First-principles data

Calculations on Co3Sn3As4 (C2) with r²SCAN+rVV10 yield a maximum local magnetic moment of 0.92 μB, a J_s of 0.05 T, an abs((N_↑ − N_↓)/(N_↑ + N_↓)) at E_F of 6 % and a magnetic energy difference ΔE = E_other − E_FM (lowest-energy other order) of 34 meV per magnetic atom.
With r²SCAN+U, we obtain for Sr4Co3RuO12 (I41/a) (remark: the magnetic order is undecided) a maximum local magnetic moment of 2.70 μB, a J_s of 0.64 T, an abs((N_↑ − N_↓)/(N_↑ + N_↓)) at E_F of 100 % and a magnetic energy difference ΔE = E_other − E_FM (lowest-energy other order) of 4 meV per magnetic atom.
With r²SCAN+rVV10, we obtain for GaAl2MoTe6 (C2/m) a maximum local magnetic moment of 2.16 μB, a J_s of 0.00 T and a magnetic energy difference ΔE = E_other − E_FM (lowest-energy other order) of -39 meV per magnetic atom.
With r²SCAN+rVV10, we obtain for Ta2V (Cmmm) (remark: the magnetic order is undecided) a maximum local magnetic moment of 0.80 μB, a J_s of 0.00 T, an abs((N_↑ − N_↓)/(N_↑ + N_↓)) at E_F of 0.00 % and a magnetic energy difference ΔE = E_other − E_FM (lowest-energy other order) of -1.7 meV per magnetic atom.
Calculations on Cr2SiO6 (P42/mnm) with hybrid DFT (HSE06) yield a maximum local magnetic moment of 1.71 μB, a J_s of 0.00 T and a magnetic energy difference ΔE = E_other − E_FM (lowest-energy other order) of -19 meV per magnetic atom.
With r²SCAN+rVV10, we obtain for V2Au3P3 (Pmmn) (remark: the magnetic order is undecided) a maximum local magnetic moment of 0.56 μB, a J_s of 0.03 T, an abs((N_↑ − N_↓)/(N_↑ + N_↓)) at E_F of 6 % and a magnetic energy difference ΔE = E_other − E_FM (lowest-energy other order) of 0.0 meV per magnetic atom.
With DFT (r2SCAN), we obtain for AgRuTaO5 (P21/c) a maximum local magnetic moment of 0.97 μB, a J_s of 0.00 T and a magnetic energy difference ΔE = E_other − E_FM (lowest-energy other order) of -140 meV per magnetic atom.
With r²SCAN+rVV10, we obtain for Bi2CrSbS6 (P21/m) (remark: the magnetic order is undecided) a maximum local magnetic moment of 2.80 μB, a J_s of 0.15 T and a magnetic energy difference ΔE = E_other − E_FM (lowest-energy other order) of 0.0 meV per magnetic atom.
Calculations on NiSc3O6 (R-3) with r²SCAN+U yield a maximum local magnetic moment of 1.65 μB, a J_s of 0.10 T and a magnetic energy difference ΔE = E_other − E_FM (lowest-energy other order) of 2 meV per magnetic atom.
Calculations on SrNiHf2O6 (Pm) with r²SCAN+U yield a maximum local magnetic moment of 1.65 μB, a J_s of 0.00 T and a magnetic energy difference ΔE = E_other − E_FM (lowest-energy other order) of -96 meV per magnetic atom.
With DFT (r2SCAN), we obtain for KTi2BiTe (I4mm) a maximum local magnetic moment of 1.49 μB, a J_s of 0.00 T, an abs((N_↑ − N_↓)/(N_↑ + N_↓)) at E_F of 0.00 % and a magnetic energy difference ΔE = E_other − E_FM (lowest-energy other order) of -15 meV per magnetic atom.
With r²SCAN+U+rVV10, we obtain for CoSbO3 (Pca21) a maximum local magnetic moment of 2.56 μB, a J_s of 0.00 T and a magnetic energy difference ΔE = E_other − E_FM (lowest-energy other order) of -12 meV per magnetic atom.
Measurements on Cu2O(SeO3) (P213) find an ordered moment of 0.61 μB (for Cu, total ordered moment per Cu, two-sublattice ferrimagnetic model, neutron powder diffraction). Measurements on Cu2O(SeO3) (P213) find a saturation moment per atom of 0.1429 μB (single crystal, 2 K, SQUID magnetometry). Calculations on Cu2O(SeO3) (copper oxyselenite) (P-1) with r²SCAN+rVV10 yield a maximum local magnetic moment of 0.60 μB, a J_s of 0.00 T and a magnetic energy difference ΔE = E_other − E_FM (lowest-energy other order) of -48.9 meV per magnetic atom.
Calculations on Co5Al (Cmmm) with DFT (r2SCAN) yield a maximum local magnetic moment of 2.12 μB, a J_s of 1.54 T, an abs((N_↑ − N_↓)/(N_↑ + N_↓)) at E_F of 64 % and a magnetic energy difference ΔE = E_other − E_FM (lowest-energy other order) of 107 meV per magnetic atom.
Calculations on Cr8FeSi3 (P42/mmc) with DFT (r2SCAN) yield a maximum local magnetic moment of 2.09 μB, a J_s of 0.16 T, an abs((N_↑ − N_↓)/(N_↑ + N_↓)) at E_F of 7 % and a magnetic energy difference ΔE = E_other − E_FM (lowest-energy other order) of 9 meV per magnetic atom.
With r²SCAN+rVV10, we obtain for PdTa2O7 (Cmmm) a maximum local magnetic moment of 0.83 μB, a J_s of 0.00 T, an abs((N_↑ − N_↓)/(N_↑ + N_↓)) at E_F of 0.00 % and a magnetic energy difference ΔE = E_other − E_FM (lowest-energy other order) of -6 meV per magnetic atom.
When CaCu2O3 (Pmmn) is measured, the ordered moment is 0.2 μB (for Cu). With r²SCANh, we obtain for CaCu2O3 (C2/c) a maximum local magnetic moment of 0.65 μB, a J_s of 0.00 T and a magnetic energy difference ΔE = E_other − E_FM (lowest-energy other order) of -42 meV per magnetic atom.
With DFT (r2SCAN), we obtain for antiperovskite Ce3AlN (Pm-3m) (remark: the magnetic order is undecided) a maximum local magnetic moment of 0.77 μB, a J_s of 0.26 T, an abs((N_↑ − N_↓)/(N_↑ + N_↓)) at E_F of 58 % and a magnetic energy difference ΔE = E_other − E_FM (lowest-energy other order) of -0.2 meV per magnetic atom.
With r²SCAN+rVV10, we obtain for Ta3Te5 (C2/m) (remark: the magnetic order is undecided) a maximum local magnetic moment of 0.27 μB, a J_s of 0.00 T, an abs((N_↑ − N_↓)/(N_↑ + N_↓)) at E_F of 0.00 % and a magnetic energy difference ΔE = E_other − E_FM (lowest-energy other order) of -1 meV per magnetic atom.
With r²SCAN+U, we obtain for Fe2(O2)(P2O7) (C2/c) a maximum local magnetic moment of 3.84 μB, a J_s of 0.00 T and a magnetic energy difference ΔE = E_other − E_FM (lowest-energy other order) of -168 meV per magnetic atom.
Calculations on Mn7C (R-3) with DFT (r2SCAN) yield a maximum local magnetic moment of 3.70 μB, a J_s of 0.00 T, an abs((N_↑ − N_↓)/(N_↑ + N_↓)) at E_F of 0.00 % and a magnetic energy difference ΔE = E_other − E_FM (lowest-energy other order) of -195 meV per magnetic atom.
With DFT (r2SCAN), we obtain for VNiC (P-1) (remark: the magnetic order is undecided) a maximum local magnetic moment of 0.81 μB, a J_s of 0.17 T, an abs((N_↑ − N_↓)/(N_↑ + N_↓)) at E_F of 35 % and a magnetic energy difference ΔE = E_other − E_FM (lowest-energy other order) of 0.0 meV per magnetic atom.
With DFT (r2SCAN), we obtain for Y2CoVN4 (P21/c) a maximum local magnetic moment of 1.55 μB, a J_s of 0.00 T, an abs((N_↑ − N_↓)/(N_↑ + N_↓)) at E_F of 0.00 % and a magnetic energy difference ΔE = E_other − E_FM (lowest-energy other order) of -5 meV per magnetic atom.
With DFT (r2SCAN), we obtain for Ca2Fe2O7 (Fd-3m) a maximum local magnetic moment of 2.38 μB, a J_s of 0.58 T, an abs((N_↑ − N_↓)/(N_↑ + N_↓)) at E_F of 26 % and a magnetic energy difference ΔE = E_other − E_FM (lowest-energy other order) of 7 meV per magnetic atom.